Calculated properties

When chalcopyrite silver aluminum sulfide [I-42d, No. 122] is calculated with HSE, the calculated widest gap near the Fermi level is 3.156 eV and the calculated gap between filled and empty levels is 3.156 eV. Experiment gives it a band gap of 3.19 eV (single crystal, 300 K, thermoreflectance). We ran HSE on Fe4GaSc [F-43m, No. 216] and found that its density of states within about 0.4 eV of the Fermi level is 0.373 states/eV per atom, its spin polarisation near the Fermi level is -15.79 % and its largest spin moment on one atom is 2.979 μB. We ran HSE on a F substitutional on N (next to 4 Hf, 1 Nb and 1 Zr) in HfN5NbZr3 [I4mm, No. 107] (1 in 25) and found that its density of states within about 0.4 eV of the Fermi level is 0.245 states/eV per atom. We ran v2-sregTM on a (001)-oriented Cr6PtRh5 surface [Immm, No. 71] (5.6 Å film) (remark: doubtful) and found that its density of states within about 0.2 eV of the Fermi level is 1.354 states/eV per atom and its spin polarisation near the Fermi level is 0.48 %.